Calculated properties

| compound | space group | theory | mean atomic volume [A^3/atom] | lab value |
|---|---|---|---|---|
| GaLaLi2Se4 | I-42m, No. 121 | r2SCAN+rVV10 | 22.6 | - |
| TlSbO3 | R-3, No. 148 | rev-vdW-DF2 | 18.1 | TlSbO3 (P6322): volume = 17.40 Å³/atom (diffraction) |
| AlPdBa | Cmcm, No. 63 | DFT-r2SCAN | 24.3 | - |
| InO3H3 | R3c, No. 161 | DFT-r2SCAN | 9.3 | - |